{"compound": "Y6MoO12", "space_group": "#148", "method": "PBEsol", "remark": "doubtful", "directionally averaged hole effective mass (harmonic mean) [mₑ]": 2.089}
{"compound": "RbO4Cl", "space_group": "#137", "method": "PBEsol", "softest optical mode frequency at q = 0 (negative if unstable) [1/cm]": 38.57, "average electronic part of the relative permittivity": 2.197, "long-wavelength index of refraction (isotropic average)": 1.482, "refractive index difference ne − no": 0.001, "expt.": "RbO4Cl (orthorhombic): refractive index = 1.4701 (at 589 nm, single value)"}
{"compound": "Zr3NbCN3", "space_group": "P4/mmm", "method": "MACE-MPA-0 (machine-learned potential)", "B0 [GPa]": 271}
{"compound": "Co2Pd3Ni3", "space_group": "Pmmm", "method": "PBEsol", "remark": "without LO-TO splitting", "highest Γ-point phonon frequency [1/cm]": 260}
{"compound": "ordered AlP0.5As0.5", "space_group": "#31", "system": "ε_[010] = -2.4%, uniaxial", "method": "GFN1-xTB (tight binding)", "volume [Å³/atom]": 21.2}
{"compound": "NiPtCuAl3", "space_group": "Pmm2", "method": "HSE06", "electronic density of states near the Fermi level (within about 0.2 eV) [states/eV per atom]": 0.275}
{"compound": "Nb2Si", "space_group": "#140", "method": "PBEsol", "electronic density of states near the Fermi level (within about 0.2 eV) [states/eV per atom]": 0.691}
{"compound": "Co6NiPd", "space_group": "#6", "method": "r2SCAN", "electronic density of states near the Fermi level (within about 0.4 eV) [states/eV per atom]": 0.783, "spin polarization ratio near the Fermi energy [%]": -66.81, "maximum site-projected spin moment [μ_B]": 1.950}
{"compound": "Ag2GeS3", "space_group": "#8", "method": "r2SCAN", "remark": "doubtful: it includes the strain energy of another functional's geometry", "formation energy per atom [eV/atom]": -0.15, "expt.": "Ag2GeS3 (Cmc21): formation enthalpy = -198 kJ/mol (298 K, EMF)"}
{"compound": "MnPt7", "space_group": "I4/mmm", "system": "+2.25% uniaxial strain along [001]", "method": "PBEsol", "electronic density of states near the Fermi level (within about 0.4 eV) [states/eV per atom]": 1.143, "maximum site-projected spin moment [μ_B]": 3.836}
{"compound": "Re3Ir", "space_group": "#221", "method": "SevenNet-0 (machine-learned potential)", "longitudinal wave speed cL in a polycrystal [km s⁻¹]": 4.480, "aggregate shear-wave velocity VS [km s⁻¹]": 1.422, "ΘD (elastic) [K]": 195.6}
{"compound": "YIn3N4", "space_group": "#221", "method": "MS2", "volume [Å³/atom]": 13.2}
{"compound": "SrCu2SiS4", "space_group": "#113", "method": "HSE06", "calculated energy gap [eV]": 0.00, "expt.": "SrCu2SiS4 (P3121): band gap = 3.04 eV (powder, 295 K, diffuse reflectance)"}
{"compound": "K3Tl2Br5", "space_group": "#139", "method": "r2SCAN", "effective mass of electrons [mₑ]": 0.40}
{"compound": "HfTi2Se6", "space_group": "#12", "system": "biaxially strained by -1.6% in the (001) plane", "method": "MACE-MPA-0 (machine-learned potential)", "volume [Å³/atom]": 23.9}
{"compound": "CO2", "space_group": "Pbcn", "method": "SevenNet-0+D3(BJ) (machine-learned potential)", "volume [Å³/atom]": 14.7, "expt.": "CO2 (Pa-3): volume = 14.82 Å³/atom (150 K, diffraction)"}
{"compound": "ordered In0.8Ga0.2P0.6As0.4", "space_group": "#44", "method": "HSE06", "strong-absorption onset (α = 10 μm⁻¹) [eV]": 2.391, "spectral reflectance at 589 nm [%]": 31.92, "refractive index at a wavelength of 589 nm": 3.573, "optical constant k at λ = 589 nm": 0.284, "refractive index at a wavelength of 193 nm": 1.701, "optical constant k at λ = 193 nm": 2.642}
{"compound": "La3Au2", "space_group": "#127", "method": "HISS", "calculated energy gap [eV]": 0.00}
{"compound": "Hf2CrPt", "space_group": "#123", "method": "LDA", "net spin moment [μ_B/atom]": 0.10}
{"compound": "HgS (mercury sulfide)", "space_group": "#156", "method": "Stillinger-Weber (force field)", "volume [Å³/atom]": 25.1, "expt.": "HgS (F-43m): volume = 25.05 Å³/atom (diffraction)"}
{"compound": "pyrochlore Y2V2O7", "method": "r2SCAN", "remark": "doubtful", "electronic density of states near the Fermi level (within about 0.4 eV) [states/eV per atom]": 0.466}
{"compound": "Mg6MnAs2", "space_group": "#143", "method": "mBEEF", "remark": "doubtful: it includes the strain energy of another functional's geometry", "formation energy per atom [eV/atom]": -0.17}
{"compound": "ZrTiW2C3", "space_group": "Cm", "method": "PBEsol", "electronic density of states near the Fermi level (within about 0.2 eV) [states/eV per atom]": 0.381}
{"compound": "TiNbRh6Ga4", "space_group": "#65", "method": "r2SCAN", "electronic density of states near the Fermi level (within about 0.4 eV) [states/eV per atom]": 0.444}
{"compound": "rhombohedral KNbO3", "space_group": "R3m", "system": "-1.5% biaxial strain in the (11-20) plane", "method": "HSE06", "unit-cell parameter c [Å]": 6.878, "theoretical density [g cm⁻³]": 4.705, "nearest-neighbor distance averaged over all atoms [Å]": 2.042, "shortest Nb–X distance (X in the first shell) [Å]": 1.868, "maximum first-shell Nb–neighbour separation r_max [Å]": 2.148, "εzz (z normal to the (11-20) plane) [%]": 0.997, "expt.": "unstrained KNbO3 (Amm2): density = 4.64 g/cm³ (298 K)"}
{"compound": "Zr2InN", "space_group": "P63/mmc", "system": "-1.6% biaxial strain in the (0001) plane", "method": "HISS", "volume [Å³/atom]": 16.9}
{"compound": "Sc5PdGe4", "space_group": "#123", "method": "PBEsol", "B0 [GPa]": 93}
{"compound": "HAlSeO5", "space_group": "#15", "method": "HSE06", "effective mass of electrons [mₑ]": 0.51}
{"compound": "PbHg2SSe2", "space_group": "#156", "method": "HSE06", "calculated energy gap [eV]": 0.00}
{"compound": "Ba2LaRhO6", "space_group": "#12", "method": "r2SCAN", "theoretical density [g cm⁻³]": 6.526, "nearest-neighbor distance averaged over all atoms [Å]": 2.162, "a-axis length [Å]": 10.44, "b [Å]": 6.013, "unit-cell parameter c [Å]": 6.085, "cell angle beta (conventional cell) [deg]": 125.3}
{"compound": "L12 NbRu3", "method": "LDA", "remark": "doubtful: it includes the strain energy of another functional's geometry", "formation energy per atom [eV/atom]": -0.12}
{"compound": "BaTi2AlO6", "space_group": "#8", "system": "ε_[001] = +2%, uniaxial", "method": "PBEsol", "net spin moment [μ_B/atom]": 0.10}